- NbSnSeS₃ (No. 6): LDA density of states within about 0.4 eV of the Fermi level 0.374 states/eV per atom
- HfCoGa (No. 189): LDA (remark: doubtful: it includes the strain energy of another functional's geometry) energy of formation -0.63 eV per atom
- ordered AlAs₀.₂₅P₀.₇₅ (No. 215): PBE (remark: doubtful: it includes the strain energy of another functional's geometry) energy of mixing from AlP and AlAs in the F-43m structure 6.257 meV/atom
- Bi2FeAlO6 (R3), neutral O vacancy (3-fold site), 30-atom cell, from the pure elements: PBE defect formation energy 3.23 eV
- ScAuGe(101̄0) surface (No. 186), 11.2 Å film: r2SCAN (remark: doubtful: it includes the strain energy of another functional's geometry) surface energy 1.54 J/m²
- ZrTaTe₄ (No. 164), Sb_Ta center, 1 in 4: rev-vdW-DF2 substitution energy 1.08 eV
- zirconium (Zr) (No. 225), (111) surface, 5.1 Å film: PBEsol surface energy 1.66 J/m² [observed: Zr (α (hcp), P63/mmc): mean surface energy 1.9 J/m²]
- InGa3S4 (P3m1), neutral Ga vacancy (site 2 of 3), 32-atom cell: rev-vdW-DF2 (remark: doubtful: the moment doesn't fit the electron count, so bands are partly filled on this k-mesh) net spin moment of the cell 0.781 μB, largest spin moment on one atom 0.068 μB
- LiZn₃ (No. 194): r2SCAN lattice constant a 5.435 Å, lattice constant c 4.312 Å, density 6.114 g/cm³, mean distance to the nearest neighbour 2.663 Å, shortest distance between two atoms 2.663 Å
- CoCu₅ (No. 166), neutral Cu_Co center, 24-atom cell, Cu-rich: PET-OMat-S (machine-learned potential) defect formation energy 2.31 eV
- vacancy-ordered double perovskite cesium tin(IV) chloride: PBEsol volume 30.8 Å³ per atom [observed: volume 30.78 Å³/atom (diffraction)]
- RuCo₆ (No. 12): PBEsol volume 10.7 Å³ per atom
- HfZr2TiO8 (I-4): PET-OMAD-S (machine-learned potential) volume 10.8 Å³ per atom
- WSiC₂(112̄0) surface (No. 160), 4.6 Å film: PET-OMAD-S (machine-learned potential) surface energy 2.26 J/m²
- SnGePCl (No. 31): rev-vdW-DF2 energy of formation -0.35 eV per atom
- chalcopyrite Ga2PAs (I-42d), (110) surface, 17.7 Å film: PBE+D3 ionization potential 5.09 eV
- Hf8BN3O4 (R-3m): PBEsol theoretical band gap 0.00 eV
- BaPSe₃(010) surface (No. 14), 16.3 Å film: PBE surface energy 0.38 J/m²
- PtPd₂ (No. 164), Ni_Pd center (next to 12 Pd), 1 in 16: r2SCAN+rVV10 (remark: doubtful: it includes the strain energy of another functional's geometry) substitution energy -0.15 eV
- beta-GaAlO₃, Si_Ga center, 16.7% Si: PBEsol lattice constant a 12.09 Å, lattice constant b 2.961 Å, lattice constant c 5.733 Å, mean distance from the doped site to its 4 nearest neighbours 1.666 Å, change in volume per atom 0.629 %
- spinel ZnGa2O4 (Fd-3m), Cu substituting for Zn, 1 in 4: PBEsol0 theoretical widest gap near the Fermi level 2.146 eV, theoretical gap between filled and empty levels 0.000 eV, net spin moment of the cell 1 μB, largest spin moment on one atom 0.640 μB
- cadmium oxide (CdO), freestanding sheet: PBE lattice constant a 3.167 Å, mean distance to the nearest neighbour 2.240 Å, height between the outermost atoms 0.000 Å, mean distance from Cd to its 4 nearest neighbours 2.240 Å
- ordered GaTe₀.₅Se₀.₅ (No. 160), freestanding sheet, 3 layers: PBE mean electron mass 0.14 electron masses
- BaSr₃Zr₂O₈ (No. 38): mBJ theoretical band gap 4.12 eV
- α-cesium chloride (No. 221), O_Cl center, 1 in 16: PBE substitution energy 3.29 eV
- TlIn₃S₄ (No. 121): mBJ mean electron mass 0.46 electron masses
- HfZrTiN₃(010) surface (No. 44), 6.7 Å film: PBE work function 2.44 eV
- zircon-type gadolinium vanadate: PBE density 5.357 g/cm³, mean distance to the nearest neighbour 1.828 Å, lattice constant a 7.278 Å, lattice constant c 6.370 Å, mean distance from Gd to its 8 nearest neighbours 2.420 Å [observed: density 5.48 g/cm³ (zircon, single crystal), a = 7.18, c = 6.33 Å (powder XRD)]
- HfTi₂GeO₈ (No. 6): PBEsol mean distance from Ti to its 5 nearest neighbours 1.901 Å, mean distance from Ge to its 5 nearest neighbours 1.853 Å
- YAg4In (F-43m): PET-OMat-S (machine-learned potential) energy of formation -0.26 eV per atom
- bismuth oxyselenide (Bi₂O₂Se) (No. 139), (101) surface, 7.4 Å film: PBE+D3(BJ) ionization potential 4.66 eV [observed: Bi2O2Se (I4/mmm): ionisation energy 5.1 eV (n-type, valence band level)]
- CaC2-type lanthanum dicarbide(001) surface, 9.8 Å film: r2SCAN+D3(BJ) work function 3.97 eV